DFT results

Q: What does r2SCAN+rVV10 give for Sr2Sc2(B2O5)(BO3)2 (P-1)?
A: The heat of formation is -3.21 eV atom⁻¹.

Q: What does r²SCAN give for Ta6O (C2/m)?
A: The heat of formation is -0.62 eV atom⁻¹.

Q: What does r2SCAN+rVV10 give for Ca3Ge2As4 (P21/c)?
A: The heat of formation is -0.94 eV atom⁻¹.

Q: What does HSE06 give for Li2Mg3Si2 (R3m)?
A: The heat of formation is -0.23 eV atom⁻¹.

Q: What does r2SCAN+U give for La2Cu2O5 (Pbam)?
A: The heat of formation is -2.45 eV atom⁻¹.

Q: What does r²SCAN give for SrPt₂B (P6₂22, #180)?
A: The heat of formation is -0.78 eV atom⁻¹.

Q: What does r²SCAN give for TiFe7 (Im-3m)?
A: The heat of formation is -0.06 eV atom⁻¹.

Q: What does r2SCAN+rVV10 give for LaPd2GeSb (P4/nmm)?
A: The heat of formation is -0.88 eV atom⁻¹.

Q: What does r²SCAN give for EuSnI₄ (P2/m, #10)?
A: The heat of formation is -1.20 eV atom⁻¹.

Q: What does HSE06 give for SrSmFeO4 (I4mm)?
A: The heat of formation is -2.72 eV atom⁻¹.

Q: What does r2SCAN+rVV10 give for CuGa₃As₂Se₂ (P4̄m2, #115)?
A: The heat of formation is -0.49 eV atom⁻¹.

Q: What does r²SCAN give for Y₂O₂Te (yttrium oxytelluride) (I4/mmm, #139)?
A: The heat of formation is -3.25 eV atom⁻¹.

Q: What does r²SCAN give for SrZnSn (P63/mmc)?
A: The heat of formation is -0.62 eV atom⁻¹.

Task: estimate the r²SCAN result for Ta₅W₁₁ (Pm, #6).
Answer: heat of formation -0.09 eV atom⁻¹

Task: estimate the r²SCAN result for antiperovskite Co₃CuN.
Answer: heat of formation 0.05 eV atom⁻¹

Task: estimate the r2SCAN+rVV10 result for ordered HgTe₀.₂₅Se₀.₇₅ (P4̄3m, #215).
Answer: heat of formation -0.20 eV atom⁻¹

Q: What does r2SCAN+rVV10 give for Y₅CdTe₄ (I4/m, #87)?
A: The heat of formation is -1.32 eV atom⁻¹.

Task: estimate the r²SCAN result for FeSi₄P₄ (P1, #1).
Answer: heat of formation -0.26 eV atom⁻¹

Q: What does r²SCAN give for PbIr2O6 (P-31m)?
A: The heat of formation is -0.92 eV atom⁻¹.

Task: estimate the r²SCAN result for Ra₈In₈O₁₉ (Cm, #8).
Answer: heat of formation -2.18 eV atom⁻¹

Q: What does r2SCAN+rVV10 give for ordered InSb₀.₇₅As₀.₂₅ (P4̄3m, #215)?
A: The heat of formation is -0.23 eV atom⁻¹.

Task: estimate the HSE06+D3 result for RbLiTe (P4/nmm, #129).
Answer: heat of formation -1.25 eV atom⁻¹

Task: estimate the r2SCAN+rVV10 result for Ho₆ZnS₄ (Cmcm, #63).
Answer: heat of formation -1.77 eV atom⁻¹

Q: What does r²SCAN give for Ba3MgSb2O9 (P63/mmc)?
A: The heat of formation is -2.53 eV atom⁻¹.

Task: estimate the r2SCAN+rVV10 result for β-magnesium molybdate.
Answer: heat of formation -2.51 eV atom⁻¹
When MgMoO4 (C2/m) is measured, the formation enthalpy is -1400 kJ/mol (298 K, Kubaschewski's thermochemical tables).

Task: estimate the r2SCAN+U result for Gd7Ti8O26 (P1).
Answer: heat of formation -3.52 eV atom⁻¹

Task: estimate the r²SCAN result for HfCu2 (Imma).
Answer: heat of formation -0.14 eV atom⁻¹

Q: What does r²SCAN give for Sr₃Sc₄O₉ (R3, #146)?
A: The heat of formation is -3.52 eV atom⁻¹.

Task: estimate the HSE06 result for BaGa₂GeS₆ (BGGS) (P1, #1).
Answer: heat of formation -1.05 eV atom⁻¹

Task: estimate the r2SCAN+rVV10 result for ordered Ba₀.₈Sr₀.₂O (I4/m, #87).
Answer: heat of formation -2.86 eV atom⁻¹

Q: What does r²SCAN give for PrGaO3 (R-3c)?
A: The heat of formation is -2.90 eV atom⁻¹.

Q: What does r²SCAN give for Ag3TiSe4 (P-43m)?
A: The heat of formation is -0.52 eV atom⁻¹.